Computed values

| Crystal | Symmetry | Case | Functional | Remark | Result | measured |
|---|---|---|---|---|---|---|
| BiSbAlS4Br | Cm | -0.8% biaxial strain in the (001) plane | r2SCAN+D3(BJ) | - | V/N 23.3 Å³/atom | - |
| BaB2GeO6 | R-3 | +0.75% uniaxial strain along [0001] | hybrid DFT (HSE06) | - | calculated minimum direct band gap 6.449 eV | - |
| tetragonal titanium iron hydride Ti2FeH2 | I4/mmm, No. 139 | - | DFT (r2SCAN) | - | near-Fermi-level density of states (DOS, window half-width ≈ 0.2 eV) 0.235 states/eV per atom | - |
| Mg3HgTe4 | P-43m | +3% uniaxial strain along [001], other dimensions held | PET-OMat-S (machine-learned potential) | - | energy relative to the unstrained structure 4.402 meV atom⁻¹; uniaxial tensile stress (negative in compression) 1.306 GPa | - |
| Sn2SiC | P3m1 | - | hybrid DFT (HSE06) | without LO-TO splitting | highest phonon wavenumber at q = 0 (without LO–TO splitting) 826 cm⁻¹ | - |
| TaB4 | P63/mmc | - | PET-OMAD-S (machine-learned potential) | - | bulk modulus B 238 GPa | - |
| AlSbO4 | Cmcm | - | DFT-PBEsol | - | ΔHf -1.89 eV atom⁻¹ | - |
| cubic sodium strontium arsenide NaSrAs | F-43m, No. 216 | - | DFT-PBEsol | - | calculated energy gap 1.28 eV | - |
| tetragonal barium metatantalate | P4/mmm, No. 123 | - | DFT (r2SCAN) | without LO-TO splitting | highest phonon wavenumber at q = 0 (without LO–TO splitting) 889 cm⁻¹ | - |
| orthorhombic hafnium oxide | Pca21, No. 29 | - | BEEF-vdW | - | V/N 11.3 Å³/atom | HfO2 (P21/c): volume 11.53 Å³/atom (diffraction) |
| tetragonal Sc-Zr-Cu compound Sc3ZrCu2 | P4/mmm, No. 123 | +2.4% biaxial strain in the (001) plane | DFT-PBEsol | - | V/N 19.0 Å³/atom | - |
| tetragonal barium magnesium oxide BaMgO2 | P4/mmm, No. 123 | - | DFT (LDA) | doubtful: the cell and its end members may not have kept one structure | enthalpy of mixing ΔH_mix from the Fm-3m end members MgO and BaO 659.6 meV atom⁻¹ | - |
| orthorhombic LaLu3O4F4 | Imm2, No. 44 | - | DFT-PBEsol | without LO-TO splitting | highest phonon wavenumber at q = 0 (without LO–TO splitting) 560 cm⁻¹ | - |
| SrCaSb4 | P-1 | - | DFT (r2SCAN) | without LO-TO splitting | highest phonon wavenumber at q = 0 (without LO–TO splitting) 173 cm⁻¹ | - |
| tetragonal barium manganese bismuth arsenide BaMn2BiAs | I4mm, No. 107 | - | DFT (r2SCAN) | not the ground state; doubtful: it relaxed to a cell whose proportions differ from the given one's by over 8% | ΔHf -0.63 eV atom⁻¹ | - |
| cubic magnesium yttrium oxide MgY2O4 | Fd-3m, No. 227 | - | DFT (r2SCAN) | - | calculated energy gap 4.45 eV | - |